Calculated properties

Compound & Space group & Case & Functional & Remark & Result & expt. \\
\hline
NbHfBa$_2$O$_6$ & No. 225 & biaxially strained by +3% in the (111) plane & MS2 & - & calculated band gap 0.00 eV & - \\
Ni$_3$Sb$_2$ & No. 72 & - & DFT-r2SCAN & - & calculated density 8.862 g cm⁻³; average nearest-neighbor distance 2.498 Å; a-axis lattice constant 6.128 Å; b-axis length 10.40 Å; c lattice constant 4.936 Å; ⟨d$_{NN}$⟩ (Ni site, 10-fold coordination) 2.677 Å & - \\
In$_8$AuAg & No. 21 & - & DFT-PBEsol & - & atomic volume 24.3 Å3/atom & - \\
ilmenite cadmium metastannate & - & under 6 GPa pressure & PET-OMat-S (machine-learned potential) & - & atomic volume 13.0 Å3/atom & - \\
D019 Fe$_3$Ge & - & - & SevenNet-0 (machine-learned potential) & - & atomic volume 12.0 Å3/atom & volume 12.21 Å³/atom (diffraction) \\
Ag$_2$SbOF$_5$ & No. 44 & - & AM05 & - & lowest q = 0 optical phonon frequency ν$_{opt}$ (minus sign if imaginary) -34.31 cm⁻¹ & - \\
Cu$_{11}$Ir & No. 189 & biaxially strained by -1.5% in the (11-20) plane & PET-OMat-S (machine-learned potential) & - & atomic volume 12.0 Å3/atom & - \\
ScZn3AlO6 & R3m & -2.25% biaxial strain in the (11-20) plane & SevenNet-0 (machine-learned potential) & - & atomic volume 11.4 Å3/atom & - \\
MnMg$_2$Se$_3$ & No. 44 & - & BEEF-vdW & - & net magnetization 0.83 Bohr magnetons per atom & - \\
C10H6Ga2F4N4 & C2/m & -1.5% uniaxial strain along [001] & r2SCAN+rVV10 & - & atomic volume 11.5 Å3/atom & - \\
PtLiRbF$_6$ & No. 149 & - & SevenNet-0 (machine-learned potential) & without LO-TO splitting & highest-frequency Γ mode without LO–TO splitting 562 cm⁻¹ & - \\
CuFeAg$_2$P$_2$O$_8$ & No. 81 & - & DFT-r2SCAN & - & a-axis lattice constant 5.532 Å; c lattice constant 6.089 Å; calculated density 4.679 g cm⁻³; average nearest-neighbor distance 1.726 Å; shortest Fe–neighbor distance in the first coordination shell 1.968 Å; d$_{max}$ from Fe to its first coordination shell 1.968 Å & - \\
Ni$_6$Co$_3$Mn$_5$ & No. 8 & - & DFT-PBEsol & doubtful & net magnetization 0.16 Bohr magnetons per atom & - \\
cinnabar-type mercury selenide & No. 154 & - & r2SCAN+D3(BJ) & - & electron effective mass m* 0.60 m0 & HgSe (zinc blende, F-43m): electron mass 0.03 m_e \\
C7H5Br2NO2 & P-1 & +2% uniaxial strain along [010], other dimensions held & mBEEF & - & calculated E$_g$ (direct) 3.080 eV & - \\
Al$_2$Cu$_2$IrRu & No. 42 & - & r2SCAN+rVV10 & - & atomic volume 13.4 Å3/atom & - \\
urea phase IV (CH$_4$N$_2$O) & - & - & PBEsol+D3 & without LO-TO splitting & highest-frequency Γ mode without LO–TO splitting 3383 cm⁻¹ & - \\
BiScCa$_2$O$_6$ & No. 148 & - & DFT-PBEsol & - & reciprocal of the direction-averaged inverse hole effective mass 1.397 m0 & - \\
TmKS$_2$ & No. 166 & - & DFT-r2SCAN & - & ΔH$_f$ -2.07 eV atom⁻¹ & - \\
Au$_2$Ni & No. 63 & - & DFT-r2SCAN & - & calculated density 16.45 g cm⁻³; average nearest-neighbor distance 2.672 Å; a-axis lattice constant 3.712 Å & - \\
NbSb & No. 198 & - & PET-OMat-S (machine-learned potential) & - & atomic volume 20.4 Å3/atom & - \\
Mn$_2$Gd$_2$O$_7$ & No. 12 & constrained to the Gd$_2$Ti$_2$O$_7$ lattice & DFT-PBEsol & - & electronic DOS in a window of about ±0.4 eV centered on the Fermi energy 0.342 states/eV per atom; DOS spin polarization near E$_F$ 92.24 %; largest local magnetic moment (spin contribution) 6.819 μ_B & - \\
Zn$_4$SSe$_2$Te & No. 25 & - & DFT (LDA) & - & atomic volume 21.8 Å3/atom & - \\
zinc sulfide & No. 156 & biaxially strained by -1% in the (10-10) plane & DFT-HSE06 & - & calculated band gap 3.44 eV & unstrained ZnS (phase not stated): band gap 3.7 eV (298 K) \\